crystal & symmetry & method & result & measured \\
\hline
LiCrF3 & Cc & r2SCAN+U & largest site-resolved magnetic moment 3.12 μ_B; saturation magnetisation μ_0M_s 0.82 T; lowest energy among non-FM spin configurations, referenced to FM 3 meV per magnetic atom & - \\
MnPO3F & P63mc & r2SCAN+rVV10 & largest site-resolved magnetic moment 4.25 μ_B; saturation magnetisation μ_0M_s 0.00 T; lowest energy among non-FM spin configurations, referenced to FM -34 meV per magnetic atom & - \\
Sr2FeWO6 & P21/c & r2SCAN+U & largest site-resolved magnetic moment 3.45 μ_B; saturation magnetisation μ_0M_s 0.00 T; lowest energy among non-FM spin configurations, referenced to FM -8 meV per magnetic atom & ordered moment = 3.86 μB (for Fe, 10 K, neutron powder diffraction) \\
Mn(AsF6)F2 & C2/m & r2SCAN+U & largest site-resolved magnetic moment 3.16 μ_B; saturation magnetisation μ_0M_s 0.00 T; lowest energy among non-FM spin configurations, referenced to FM -1.3 meV per magnetic atom & - \\
β-MnO2 & P42/mnm & r²SCAN & largest site-resolved magnetic moment 2.39 μ_B; saturation magnetisation μ_0M_s 0.00 T; lowest energy among non-FM spin configurations, referenced to FM -58.8 meV per magnetic atom & ordered moment = 2.34 μB (rutile, for Mn, neutron scattering) \\
Ti4Co7Si3 & R-3 & r²SCAN & largest site-resolved magnetic moment 1.23 μ_B; saturation magnetisation μ_0M_s 0.49 T; modulus of the electron spin polarization P(E_F) 100 %; lowest energy among non-FM spin configurations, referenced to FM 144 meV per magnetic atom & - \\
Fe3VO6 & Pna21 & r²SCAN & largest site-resolved magnetic moment 3.75 μ_B; saturation magnetisation μ_0M_s 0.00 T; lowest energy among non-FM spin configurations, referenced to FM -237 meV per magnetic atom & - \\
MnGeIrO6 & P-421m & r²SCAN & largest site-resolved magnetic moment 2.45 μ_B; saturation magnetisation μ_0M_s 0.00 T; lowest energy among non-FM spin configurations, referenced to FM -43 meV per magnetic atom & - \\